orthorhombic CdGePAs (I212121)
functional: HSE06
theoretical E_gap: 1.08 eV

rhombohedral In4BSb5 (R3m)
functional: rMS-RPBEl
theoretical E_gap: 0.00 eV

tetragonal Sn4CGe3 (P-4m2)
functional: HSE12
cell volume per atom: 24.9 Å^3/atom

tetragonal SrPtSn2Si (I4mm), constrained to the BaPtSn2Si lattice
functional: PBEsol
softest optical mode frequency at q = 0 (negative if unstable): 76.50 cm^-1

tetragonal zinc titanium nitride (ZnTiN2) (I-42d)
functional: optB88-vdW
electron band mass: 0.75 mₑ

tetragonal SrIrCoB2 (I-4m2)
functional: vdW-DF
DOS near E_F (about ±0.2 eV): 0.218 states/eV per atom

In (I4/mmm)
functional: r2SCAN
a: 3.210 Å
c: 5.100 Å
mass density: 7.257 g cm⁻³
nearest-neighbor distance averaged over all atoms: 3.210 Å
smallest first-neighbour distance of indium: 3.210 Å
maximum first-shell bond length around indium: 3.414 Å
measured: a = 3.252, c = 4.946 Å (tetragonal, 299 K), density 7.31 g/cm³ (face-centred tetragonal, 293 K)

tI16-B2CO, P = 10 GPa
functional: r2SCAN
softest optical mode frequency at q = 0 (negative if unstable): 403.8 cm^-1
mean high-frequency relative permittivity: 4.803
directionally averaged long-wavelength refractive index: 2.192
refractive index difference n_e − n_o: 0.013

CrB-type scandium monosilicide
functional: HSE06
cell volume per atom: 18.0 Å^3/atom

AgInGeTe2S2 (C2)
functional: RPA@r2SCAN
remark: doubtful: it includes the strain energy of another functional's geometry
enthalpy of formation: -0.36 eV per atom

hexagonal Zr3CuPtNiAl3 (P-6)
functional: MACE-MPA-0 (machine-learned potential)
Hill shear modulus: 49.23 GPa
polycrystalline Young's modulus (Hill): 131.1 GPa
second-order elastic constant C11: 189.1 GPa
second-order elastic constant C12: 86.06 GPa
second-order elastic constant C13: 116.5 GPa
second-order elastic constant C33: 154.2 GPa

orthorhombic Mn2GaSi (Cmmm)
functional: HSE06
DOS near E_F (about ±0.4 eV): 0.457 states/eV per atom
electron spin polarization in an energy window around E_F: -37.96 %
largest on-site spin moment: 4.170 Bohr magnetons

tetragonal SrMnGe (P4/nmm), uniaxial [001] strain of +2%
functional: WC
magnetization M: 0.72 μ_B/atom

hexagonal V2NSb (P63/mmc), constrained to the V2NAs lattice
functional: TPSS
DOS near E_F (about ±0.2 eV): 0.998 states/eV per atom

tetragonal InGa3N4 (I-42m)
functional: v2-sregTM
theoretical E_gap: 1.12 eV
measured: In0.25Ga0.75N (alloy, wurtzite, P63mc): band gap 2.71 eV (film, spectroscopic ellipsometry)

tetragonal AgLiHgSiS4 (I-4)
functional: SevenNet-l3i5 (machine-learned potential)
enthalpy of formation: -0.59 eV per atom